Computed values

| Crystal | Space group | System | Theory | Remark | Result | experimental value |
|---|---|---|---|---|---|---|
| MoIn2SbO8 | Cmmm, No. 65 | neutral point defect V_O (next to 1 In, 1 Mo and 1 Sb), 24-atom supercell, referenced to the pure elements | r2SCAN | not the ground state; doubtful | formation energy E_f 3.84 eV | - |
| Pb3TeO4I2 | Amm2, No. 38 | (010) face, film 11.4 angstroms in thickness | LDA | - | ionization potential 6.60 eV | - |
| Cu2C3S3 | P-1, No. 2 | point defect Ga_C (site 1 of 3), 1 in every 12 substituted | PBEsol | - | energy of substitution 1.26 eV | - |
| Mg5Ta3N8 | R-3m, No. 166 | neutral point defect O_i, simulation box of 32 atoms | r2SCAN | - | displacement d_max of the most displaced host atom 0.382 Å | - |
| MgCd3S3Se | Cm, No. 8 | - | PBEsol | - | ΔHf -0.80 eV/atom | - |
| CoCu2 | Fm-3m, No. 225 | - | PBEsol | - | softest optical mode frequency at q = 0 (negative if unstable) 176.8 cm^-1 | - |
| tetragonal zinc phosphide | - | - | vdW-DF-cx | doubtful: it includes the strain energy of another functional's geometry | ΔHf -0.15 eV/atom | formation enthalpy = -159 kJ/mol (tetragonal, 298 K) |
| As2Se3 (arsenic selenide) | C2/m, No. 12 | - | HSE06 | - | calculated largest Eg near the Fermi energy 1.078 eV; calculated E_gap (HOMO-LUMO) 1.078 eV | As2Se3 (P21/c): band gap = 1.99 eV (single crystal, 10 K, electroabsorption) |
| Hf2ZrN2 | R3m | H substituting for N (next to 3 Hf and 3 Zr), 1 in 14 | v2-sregTM | - | density of electronic states g(E) within roughly 0.4 eV on either side of the Fermi level 0.433 states/eV per atom | - |
| La2AlSi | Pmc2_1, No. 26 | point defect Pb_Si, 1 in every 8 substituted | r2SCAN+SOC | - | density of electronic states g(E) within roughly 0.4 eV on either side of the Fermi level 0.832 states/eV per atom | - |
| Ca2AgCu2 | C2/c, No. 15 | (010) face, film 5.6 angstroms in thickness | r2SCAN+D3(BJ) | - | work function Φ 3.06 eV | - |
| K3WS4 | I-43m, No. 217 | - | PBEsol | - | softest optical mode frequency at q = 0 (negative if unstable) 61.29 cm^-1 | - |